| Formula | Space group | System | Method | Remark | Result | expt. |
|---|---|---|---|---|---|---|
| PtNiF6 | R-3 | - | r²SCAN | - | enthalpy of formation -1.84 eV/atom | - |
| InHgAsSe | R3m | - | r2SCAN+rVV10 | - | cutoff MFP giving half of the total lattice thermal conductivity at room temperature by the BTE with the r2SCAN meta-GGA 11.1 nm; 4-phonon to total scattering rate ratio for heat-carrying modes (phonon BTE, r2SCAN, 300 K) 39.0 % | - |
| GaRhLi2 | F-43m | (110) surface | r²SCAN | - | workfunction 3.64 eV | - |
| Ga2Pd6Ni | Fmmm | - | r²SCAN | - | maximum local moment m_max 0.89 μB; spontaneous magnetization 0.00 T; unsigned degree of spin polarisation at E_F 0.00 %; energy gain of the FM state over the most stable alternative spin configuration -23 meV per magnetic atom | - |
| ScBiO4 | P21212 | - | HSE06 | - | enthalpy of formation -1.96 eV/atom | - |
| AlAu4Cu5 | P-1 | (10-1) surface | r²SCAN | - | surface energy σ 1.23 J/m² | - |
| La4Zn3O9 | Pnma | - | r2SCAN0 | - | static k value 37.1 | - |
| natrotantite (Ta4Na2O11) | - | - | r2SCANh | - | cell volume per atom 11.9 Å3/atom | volume 11.92 Å³/atom (293 K, diffraction) |
| Mn16LiO32 | Pm | - | r2SCAN+U | - | crystal density 4.27 g/cm³; signed distance to the hull of all other phases (positive above) 17 meV/atom | - |
| Mg5Ta3N8 | R-3m | - | G0W0 from r2SCAN | - | τ_e at 2 eV (G₀W₀) 2.5 fs; single-shot GW inelastic MFP of excited electrons at 2 eV 0.73 nm; single-shot GW inelastic MFP of excited electrons at 5 eV 1.4 nm; G0W0 hole lifetime at 2 eV 17.5 fs; hole IMFP at 2 eV (G0W0) 3.9 nm | - |
| chalcopyrite GaAgSe2 | - | - | r²SCAN | - | λ (r2SCAN, 0.1 holes/atom) 0.37; logarithmic average phonon frequency ω_log at 0.1 holes per atom in r2SCAN 8.6 meV; r2SCAN superconducting transition temperature from anisotropic theory with 0.1 holes per atom 0.2 K; r2SCAN-calculated critical temperature for superconductivity at a hole doping level of 0.1 per atom 0.2 K | - |
| PrMn2Si2 | I4/mmm | - | r2SCAN, from the Fermi surface | - | mean intraband plasma frequency 2.47 eV | - |
| hcp Sc | P63/mmc | - | r2SCAN+rVV10, with independent particles | - | imaginary part of the film's refractive index at 365 nm 2.31; film n at 365 nm 1.40 | - |
| ordered ZnSn0.5Si0.5P2 | I-4 | - | r²SCAN | - | enthalpy of formation -0.33 eV/atom | - |
| Bi4Cs3 | Immm | - | r²SCAN | - | enthalpy of formation -0.44 eV/atom | - |
| Ga2Ta3 | P4/mbm | - | r²SCAN | - | bulk modulus K 201 GPa | - |
| Pt2LaCaP2 | P-3m1 | - | the Boltzmann equation for a metal (on r2SCAN's electron-phonon coupling, with PBEsol's spin-orbit correction) | - | conduction-electron mean free path at room temperature calculated with r2SCAN plus any correction for spin-orbit interaction 14.1 nm; phonon contribution to the electrical resistivity at room temperature at the r2SCAN level, with any spin-orbit coupling (SOC) correction included 20.44 μΩ-cm; electrical resistivity of a square nanowire 8 nm wide at room temperature (r2SCAN, with any SOC correction) 26.7 μΩ-cm; r2SCAN Drude scattering time τ of electrons at room temperature, including any SOC correction 16.0 fs; resistivity anisotropy ρ_max/ρ_min (r2SCAN, with any spin-orbit correction) 55.08; phonon-limited resistivity at room temperature along the most conductive direction (r2SCAN, with any spin-orbit correction) 13.75 μΩ-cm | - |
| titanite-type AlCaSiO4F | - | - | HSE06 | - | maximum directional lattice thermal conductivity κ_lat at room temperature (BTE with HSE06 force constants) 8.91 W/m-K | - |
| NbMnMg30O32 | P4/mmm | - | r2SCAN+U | - | crystal density 3.80 g/cm³; signed distance to the hull of all other phases (positive above) 56 meV/atom | - |
| Hf2Y2O7 pyrochlore | - | - | G0W0 from r2SCAN (with r2SCAN's spin-orbit coupling added) | - | smallest vertical gap minus band gap by single-shot GW including spin-orbit effects 0.00 eV | - |
| AgSbTe2 | R-3m | - | optB86b-vdW | - | crystal density 7.20 g/cm³; signed distance to the hull of all other phases (positive above) 5 meV/atom; electronic density of states at the Fermi level N(E_F) 0.29 per eV per atom | AgSbTe2 (Fm-3m): density 7.12 g/cm³ (composition possibly Ag19Sb29Te52) |
| Ca4SbBr5 | C2/m | wavelength: 355, thickness: 2000, diameter: 80, bias: 5, gap: HSE06, bands: semilocal, electron mobility: 5, hole mobility: 2.6, permittivity: 10 | a device simulation on DFT inputs | with an input set by hand | photodiode electron mobility μ_n 5.0 cm²/(V s); hole mobility in the photodiode 2.6 cm²/(V s) | - |
| NdRe2Fe10 | Immm | - | r²SCAN | - | cell volume per atom 13.7 Å3/atom | - |
| ordered SrIn0.5Al1.5 | Cm | - | r²SCAN | - | theoretical E_g 0.00 eV | - |